With r2SCAN, we obtain for CaPd2Ge (space group Cmcm) a spectral width of the hyperbolic regime of 0.00 eV and a ⟨ε2^inter⟩ (800–2500 nm) of 26.

With r2SCAN+rVV10, we obtain for La4BiSbS2 (space group P2/m) an elastic stiffness C44 of 55.3 GPa, an elastic stiffness C55 of 54.8 GPa, an elastic stiffness C66 of 41.3 GPa, an elastic stiffness C15 of -24.5 GPa, an elastic stiffness C25 of 22.5 GPa and an elastic stiffness C35 of 1.9 GPa.

With r2SCAN, we obtain for Na3Ag3ZnCl8 (space group R-3m) an in-plane (ab) hole effective mass of 2.9 mₑ and a c-axis hole effective mass of 10 mₑ.

Calculations on KTlBaF6 (space group P-31c) with HSE06 yield a theoretical direct gap Eg^dir of 5.77 eV, a theoretical SOC-corrected band gap of 5.72 eV and a theoretical lowest direct energy gap with spin–orbit effects of 5.72 eV.

Calculations on CaNiPt3O8 (space group R-3m) with HSE06 yield a theoretical direct gap Eg^dir of 3.64 eV and a theoretical SOC-corrected band gap of 3.65 eV.

With r2SCAN, we obtain for Zr2Sn (space group Pnma) a V/N of 22.3 Å³/atom.

With r2SCAN, we obtain for V4MnRu3 (space group P4/mmm) a reflectance trough wavelength of 510 nm and a reflectance at the dip minimum of 56 %.

Calculations on CaMn2O4 (space group Cmcm) with r2SCAN+U yield a V/N of 10.7 Å³/atom. Measurements on CaMn2O4 (Pbcm) find a volume of 10.82 Å³/atom (20 K, diffraction).